Computed values

r²SCAN gives Al₃Au₃Os₂ (P4/mmm) an average volume per atom of 15 Å^3/atom.
r²SCAN predicts that Ge₃Ir₄Rb (P4/mmm) has an average volume per atom of 20 Å^3/atom.
r²SCAN gives Al₂CuSbTe₂ (I4̄m2) an average volume per atom of 28 Å^3/atom.
LDA predicts that AuNbZr₂ (P4₂/mmc) has an average volume per atom of 19 Å^3/atom.
PBEsol gives ferruccite (NaBF4) (Cmcm) an average volume per atom of 12 Å^3/atom. When it is measured, the volume is 12.11 Å³/atom (diffraction).
PBEsol gives Cu₃InS₄ (P4̄m2) an average volume per atom of 19 Å^3/atom.
PBEsol predicts that C15 HfZn₂ (Fd3̄m) has an average volume per atom of 16 Å^3/atom. Experiment gives it a volume of 16.34 Å³/atom (diffraction).
r2SCAN+D4 predicts that SSeTa (P6₃mc) has an average volume per atom of 21 Å^3/atom.
r2SCAN+rVV10 predicts that NaAu2Bi (P6/mmm) has an average volume per atom of 33 Å^3/atom.
r2SCAN+rVV10 predicts that BaBe₂Cl₆ (P1) has an average volume per atom of 23 Å^3/atom.
r2SCAN+rVV10 gives Be₂F₆LiNa (C2/c) an average volume per atom of 10 Å^3/atom.
r²SCAN gives BBeTi (P6̄m2) (non-spin-polarized) an average volume per atom of 10 Å^3/atom.
r2SCAN+rVV10 gives Nb₅O₉Sr₂ (P4/mmm) an average volume per atom of 13 Å^3/atom. In experiments on Nb5O9Sr2 (P4/mmm), the volume is 12.90 Å³/atom (293 K, diffraction).
r2SCAN+rVV10 gives Cu₆KS₂ (I4/mmm) an average volume per atom of 15 Å^3/atom.
r²SCAN predicts that SbOF (Pnma) has an average volume per atom of 19 Å^3/atom. In the lab, it shows a volume of 16.62 Å³/atom (diffraction).
r²SCAN gives CsBeF3 (Pm-3m) an average volume per atom of 13 Å^3/atom. In the lab, CsBeF3 (Pnma) shows a volume of 18.54 Å³/atom (diffraction).
r²SCAN predicts that Na₂O₆SbTa (P2₁/c) has an average volume per atom of 12 Å^3/atom.
r2SCAN+rVV10 predicts that BiI3-type vanadium(III) bromide has an average volume per atom of 27 Å^3/atom.
r²SCAN predicts that AlGeHf (Cmcm) has an average volume per atom of 18 Å^3/atom.
r²SCAN gives K2TlInS4 (I-42m) an average volume per atom of 26 Å^3/atom.
r²SCAN predicts that Re₂Zr (Fd3̄m) has an average volume per atom of 17 Å^3/atom.
HSE06 gives PbCl2-type calcium chloride an average volume per atom of 24 Å^3/atom. In experiments on CaCl2 (Pnnm), the volume is 28.09 Å³/atom (diffraction).
r²SCAN gives ScAlCO (P3m1) an average volume per atom of 12 Å^3/atom. Experiment gives ScAlCO (R-3m) a volume of 11.55 Å³/atom (293 K, diffraction).
PBEsol predicts that Ti7InH4 (P4/mmm) has an average volume per atom of 12 Å^3/atom.